Computed values

crystal	space group	system	theory	remark	result	measured
MnFe4Ge3	Im-3m	-	hybrid DFT (HSE06)	-	net magnetic moment μ 1.54 Bohr magnetons per atom	-
MgZr3C2	P6_3/mmc	-	r2SCAN+D3(BJ)	-	mean density of states in a window of roughly ±0.4 eV centred on EF 0.515 states/eV per atom	-
CrFeCo2	I-4m2	(100) surface, 3.5 Å film	DFT (PBEsol)	-	mean density of states in a window of roughly ±0.2 eV centred on EF 1.427 states/eV per atom; spin polarization around the Fermi energy 1.42 %; largest on-site spin moment 3.274 μB	-
Zn2Hg2SSeTe2	Pmm2	-	Stillinger-Weber (force field)	-	volume per atom 27.2 A^3/atom	-
MgAl2Nb6C3	Cm	-	HSE03	-	volume per atom 14.8 A^3/atom	-
Y6P5As	C2/m	-	DFT (PBEsol)	-	theoretical band gap Eg 0.00 eV	-
SnGeSiO6	P312	neutral oxygen self-interstitial, 27-atom cell, from the pure elements	DFT (r2SCAN)	-	E_form 3.96 eV	-
(11-20) Ti2InN surface	R-3m	4.6 Å film	DFT (PBEsol)	-	vacuum work function 3.75 eV	-
Sc2ZnAl3	Pmm2	neutral Zn vacancy, 36-atom cell	DFT (r2SCAN)	-	average nearest-neighbor outward relaxation at the defect site -0.097 Å; largest displacement magnitude among host-lattice atoms 0.197 Å	-
C4A3	I-43m	aluminum-site titanium, 1 in 12	LAK	doubtful: it includes the strain energy of another functional's geometry	ΔE_sub 1.62 eV	-
K4PdAs2	R-3m	-	BLYP	-	mean density of states in a window of roughly ±0.2 eV centred on EF 0.880 states/eV per atom	-
ZnGaAlS4	I-4	zinc-site bismuth, 1 in 5	DFT (PBEsol)	-	ΔE_sub 3.15 eV	-
MgLa2Au3Ga4	P-4m2	neutral gallium vacancy (site 3 of 3), 30-atom cell, from the pure elements	AM05	doubtful: it includes the strain energy of another functional's geometry	E_form 1.49 eV	-
SnSe	P21/m	sheet, 2 layers	DFT (r2SCAN)	doubtful: the cells may differ in a second way, such as a distortion that only some of them made, so their differences needn't come from the stated change	theoretical smallest direct gap 1.473 eV	bulk SnSe (orthorhombic layered Pmcn, Pnma): smallest direct gap = 1.05 eV (300 K, polarised white-light reflection/transmission)
ErCuGe	P63mc	-	DFT (r2SCAN)	-	mean density of states in a window of roughly ±0.2 eV centred on EF 1.866 states/eV per atom; spin polarization around the Fermi energy -92.72 %; largest on-site spin moment 2.823 μB	-
T′-lanthanum copper oxide	-	-	vdW-DF2	-	mean density of states in a window of roughly ±0.4 eV centred on EF 0.273 states/eV per atom	-
(010) Ga2NP surface	Cm	7.0 Å film	r2SCAN+rVV10	-	ionization potential 5.20 eV	-
CaRuCoSi2	I-4m2	-	BLYP	-	mean density of states in a window of roughly ±0.2 eV centred on EF 0.541 states/eV per atom	-
Mg6Ir2Ag	P-3m1	(11-20) surface, 6.8 Å film	hybrid DFT (HSE06)	-	mean density of states in a window of roughly ±0.2 eV centred on EF 0.394 states/eV per atom	-
(110) Ba2MgSO6 surface	Fm-3m	11.0 Å film	optB88-vdW	doubtful: it includes the strain energy of another functional's geometry	surface formation energy 1.40 J m-2	-
(11-20) ordered Hg0.25Zn0.75Se surface	P3m1	4.1 Å film	N12	-	ionization potential 5.71 eV	-
Pd3Sn2S2	I2_13	sulfur-site tellurium, 1 in 8	r2SCAN+SOC	doubtful: it includes the strain energy of another functional's geometry	ΔE_sub 0.53 eV	-
CsRbAuP	Ama2	-	EV93	doubtful	mean high-frequency relative permittivity 5.963; zero-frequency electronic refractive index (directional average) 2.442	-
ZrNbGa	I4/mmm	-	hybrid DFT (HSE06)	-	mean density of states in a window of roughly ±0.4 eV centred on EF 0.642 states/eV per atom	-